ordered MgS0.5Se0.5 (No. 160) by mBJ → calculated bandgap energy 4.18 eV
ordered Cd0.5Zn0.5Se (No. 160) by GLLB-SC → calculated bandgap energy 1.59 eV [observed: Cd0.5Zn0.5Se (alloy, F-43m): band gap = 2.1 eV (experimental value quoted from Adachi's 2009 compilation)]
Au2PbHfO4 (No. 164), in the unit cell of Ag2PbHfO4 by PBE → calculated bandgap energy 0.00 eV
InGaAsSb (P3m1), +4.5% shear strain between [0001] and [1-100] by r2SCAN → frequency of the lowest Γ-point optical mode (negative values denote imaginary frequencies) 42.22 cm⁻¹
AlLuO3 (No. 12) by PBE → formation energy -3.19 eV per atom
ordered Hf0.25Zr0.75Si (No. 51) by LDA → volume per atom 17.1 Å³ per atom
CsInCl4 (No. 137), under an applied pressure of 2 GPa by PBEsol → (V − V0)/V0 -14.24 %
Ba3ZrTi2O9 (No. 35) by SevenNet-0+D3(BJ) (machine-learned potential) → formation energy -3.27 eV per atom
EuTe (No. 225) by r2SCAN → magnetization M 3.50 μB per atom
LaSbV2O8 (No. 119) by r2SCAN → magnetization M 0.00 μB per atom
LiMg14Zr (No. 38) by revPBE → calculated bandgap energy 0.00 eV
ordered Mg0.5Zn0.5O (No. 6) by rigid-ion Morse (force field) → volume per atom 11.9 Å³ per atom
PtTe2, two-dimensional (2D) nanosheet by LDA → average in-plane Young's modulus of the sheet 64.19 N/m
SrYPt4C4 (No. 22) by revPBE → formation energy 0.22 eV per atom
Mn5C2 (C2/c), +1.5% biaxial strain in the (001) plane by PBEsol → near-Fermi-level density of states (DOS, window half-width ≈ 0.4 eV) 1.100 states/eV per atom, energy relative to the unstrained structure 6.775 meV atom⁻¹, avg. in-plane stress (+ = tension) 8.620 GPa
Hg6SSe5 (R3) by PBEsol (remark: without LO-TO splitting) → highest-frequency Γ mode without LO–TO splitting 242 cm⁻¹
ordered Ge0.5Si0.5CrS3 (No. 146) by rVV10 (remark: not the ground state) → hole effective mass (harmonic mean over directions) 2.241 mₑ, isotropic shear modulus μ (Hill approximation) 23.32 GPa, VRH-averaged elastic modulus E 59.36 GPa, elastic constant C11 144.6 GPa, elastic constant C12 36.26 GPa, elastic constant C13 16.20 GPa
Cd2SeTe (R3m), +3% biaxial strain in the (0001) plane by PBE → energy relative to the unstrained structure 11.61 meV atom⁻¹, avg. in-plane stress (+ = tension) 1.948 GPa
NiNbS4 (No. 187), biaxial ε∥ = -1.2%, (0001) plane by vdW-DF-cx → volume per atom 17.3 Å³ per atom
ordered ScGa0.5Al0.5O3 (No. 187), under an applied pressure of 4 GPa by GLLB-SC → calculated bandgap energy 6.17 eV
ordered Hf0.25Zr0.75O2 (No. 12), under an applied pressure of 4 GPa by PBEsol → electron band mass 0.76 mₑ
ZrS2, two-dimensional (2D) nanosheet by PBEsol → electron affinity (EA) 5.34 eV
spinel ZnGa2O4 (No. 227), uniaxially strained by +3% along [111] by PBE → calculated bandgap energy 2.38 eV
wurtzite CdTe (P63mc), +2% biaxial strain in the (0001) plane by PET-OMat-S (machine-learned potential) → energy relative to the unstrained structure 5.685 meV atom⁻¹, avg. in-plane stress (+ = tension) 1.232 GPa